Computed values

When Nd2Te3 [Pnma] is calculated with r2SCAN+rVV10, the shear modulus μ is 29 GPa and the Young's modulus E is 74 GPa.
When BeAlB3O7 [P-43m] is calculated with DFT-r2SCAN, the B$_{0}$ is 208 GPa.
When orthorhombic ordered Ta$_{1.5}$Nb$_{1.5}$Sn [No. 38] is calculated with DFT-r2SCAN, the B$_{0}$ is 173 GPa.
When the (20$\bar{1}$) surface plane of monoclinic BiCs$_{3}$Te$_{3}$ [No. 15] is calculated with r2SCAN+rVV10, the surface energy γ is 0.2 J/m2.
We ran PBEsol+DMFT at 600 K with no U on the anions, paramagnetic, at long wavelengths on monoclinic Pt$_{2}$Fe$_{2}$O$_{7}$ [No. 15] (double counting: following, bands: pbesol, kelvin: 600, wavelength: 633) and found that its long-wavelength index of refraction from dynamical mean-field theory is 3.54.
When monoclinic Mg$_{2}$B$_{2}$O$_{5}$ is calculated with DFT-r2SCAN, the high-frequency dielectric constant ε$_{∞}$ is 2.69, the min. optical phonon freq. is 103 cm-1, the maximum zone-center phonon frequency with LO-TO splitting is 1571 cm-1 and the dielectric factor 1/ε∞ − 1/ε0 in the Fröhlich coupling is 0.223.
We ran DFT-r2SCAN on alpha-SrCN$_{2}$ and found that its max. principal κ$_{L}$ (300 K, BTE, r2SCAN) is 6.26 W/m-K.
We ran DFT-r2SCAN on hexagonal MoIn$_{2}$S$_{2}$ [No. 194] and found that its current spin polarisation (positive for majority spin) is 0.00 %, its minimum directional plasma frequency is 2.35 eV, its highest Drude plasma frequency along any direction is 7.83 eV, its bulk resistivity times mean free path, ρ$_{0λ}$ is 14.9 10⁻¹⁶ Ω m², its best-axis ρλ product is 10.8 10⁻¹⁶ Ω m² and its ρ$_{0λ}$ along the worst transport axis is 63.9 10⁻¹⁶ Ω m².
We ran DFT-PBEsol on orthorhombic CuHfSi [No. 62] and found that its net spin moment is 0.0 μB per atom.
We ran DFT-r2SCAN on orthorhombic Zr$_{3}$Sc$_{5}$LiN$_{9}$ [No. 42] and found that its atomic volume is 12 Å³/atom.
We ran DFT-r2SCAN on the (10$\bar{2}$) surface plane of monoclinic Pd$_{3}$NiSi$_{4}$ [No. 11] (without spin polarization) and found that its surface energy γ is 1.5 J/m2.
We ran DFT-r2SCAN on the (010) surface plane of monoclinic BiSn$_{5}$Rh$_{6}$ [No. 11] and found that its surface energy γ is 1.4 J/m2.
We ran r2SCAN+rVV10 on rhombohedral Bi$_{2}$Te$_{3}$ and found that its shear modulus μ is 18 GPa and its Young's modulus E is 45 GPa. Experimentally, it has a shear modulus of 18 GPa (polycrystal, 300 K, resonant ultrasound) and a Young's modulus of 32.4 GPa (single crystal, bulk, nanoindentation).
When tetragonal ordered SnSb$_{0.5}$As$_{1.5}$ [No. 139] is calculated with r2SCAN+rVV10, the atomic volume is 24 Å³/atom.
We ran the bands' velocities (r2SCAN, with PBEsol's spin-orbit correction) on Ti2PTe2 [R-3m] (spin-orbit: if heavy) and found that its ω$_{p}$ (r2SCAN + SOC correction, if any) is 3.01 eV.
When the (013) surface of Rb2GaAlSn4 [P21] is calculated with DFT-r2SCAN (remark: may be polar), the surface energy γ is 0.4 J/m2.